Simulation summary

Compound & Symmetry & System & Functional & Remark & CBM effective mass [m_0] & experiment \\
\hline
YSc$_{2}$AlN$_{4}$ & C2/m, monoclinic & - & PBEsol & doubtful: the gap is so narrow that the bands may be inverted & 0.26 & - \\
wolframite-type scandium tantalate & - & -1.2% uniaxial strain parallel to [010] & TM & doubtful & 2.31 & - \\
LiScSn2O6 & R3 & - & TASK & - & 0.48 & - \\
CTe2 & Pbcn & - & TASK & doubtful & 0.90 & - \\
HgZn$_{3}$S$_{4}$ & R3m, rhombohedral & - & PBEsol & - & 0.12 & - \\
Sn$_{2}$SSe$_{3}$ & Pmn2$_{1}$, orthorhombic & - & SCAN+rVV10 & doubtful & 0.31 & - \\
C6H14N4O6 & P21/c & - & HSE06+D3 & doubtful & 8.39 & - \\
LaNaSeSO$_{8}$ & P3m1, trigonal & - & PBEsol & - & 0.81 & - \\
Hf$_{3}$ZrO$_{8}$ & I$\bar{4}$2m, tetragonal & +2% biaxial (001) strain at constant perpendicular cell length & PBEsol & - & 0.79 & - \\
CoGaO$_{3}$ & P6$_{3}$/mmc, hexagonal & - & SCAN+rVV10 & - & 1.88 & - \\
AlSbSe & P21/m & on the lattice of AlAsSe & MS2 & - & 0.57 & - \\
C$_{14}$N$_{2}$H$_{6}$SeS & P1, triclinic & - & rVV10 & - & 0.47 & - \\
wurtzite indium phosphide & P6$_{3}$mc, hexagonal & [0001]–[1$\bar{1}$00] shear strain: +0.75% & vdW-DF-cx & - & 0.05 & InP (P63mc): electron mass 0.078 m_e (nanostructure, along c, magneto-photoluminescence up to 29 T) \\
PNO & Cc, monoclinic & - & WC & - & 1.13 & - \\
Cu2AlBS4 & Aem2 & - & PBEsol & - & 0.51 & - \\
carbon diselenide & Pbcn, orthorhombic & - & LDA & - & 0.77 & - \\
InSbSSe$_{2}$ & P3m1, trigonal & - & r²SCAN & - & 0.18 & - \\
Mo4SeTe7 & P3m1 & -3.6% biaxial strain in the (0001) plane, other dimensions held & LDA & doubtful: the gap is so narrow that the bands may be inverted & 0.37 & - \\
Sc$_{6}$WO$_{12}$ & R$\bar{3}$, rhombohedral & +2% uniaxial strain parallel to [1$\bar{1}$00] & r²SCAN & doubtful & 4.57 & - \\
HgMg$_{4}$Se$_{2}$Te$_{3}$ & R3m, rhombohedral & - & r²SCAN & - & 0.15 & - \\
Li2Nb2Se3S & P3m1 & - & r²SCAN & - & 0.56 & - \\
K$_{2}$CdGeSe$_{4}$ & I$\bar{4}$, tetragonal & - & PBEsol & - & 0.26 & - \\
Ca$_{3}$SiN$_{3}$ & R$\bar{3}$, rhombohedral & - & TASK & - & 1.16 & - \\
HgPb$_{4}$S$_{3}$Se$_{2}$ & I4/mmm, tetragonal & - & LAK & - & 0.28 & - \\
Li$_{6}$MoO$_{6}$ & R$\bar{3}$, rhombohedral & - & HSE06 & - & 1.81 & - \\
Mg$_{4}$SnSe$_{5}$ & R$\bar{3}$m, rhombohedral & [0001]–[11$\bar{2}$0] shear strain: +1.12% & HSE06 & doubtful & 0.27 & - \\
CaBi$_{2}$SnO$_{6}$ & R3, rhombohedral & - & LDA & - & 1.13 & - \\
carbon disulfide & P4$_{2}$/mnm, tetragonal & - & HSE06+D3 & - & 1.54 & - \\
W$_{2}$Mo$_{2}$SeTe$_{7}$ & P3m1, trigonal & +1% uniaxial strain parallel to [1$\bar{1}$00] & r2SCAN+rVV10 & - & 0.72 & - \\
Li2AgF3 & P-3m1 & - & HSE06 & - & 1.13 & - \\
C$_{20}$H$_{16}$ & P$\bar{1}$, triclinic & under 4.5 GPa pressure & LDA & - & 3.15 & - \\
NaICl$_{2}$ & P6$_{3}$/mmc, hexagonal & - & r²SCAN & - & 0.60 & - \\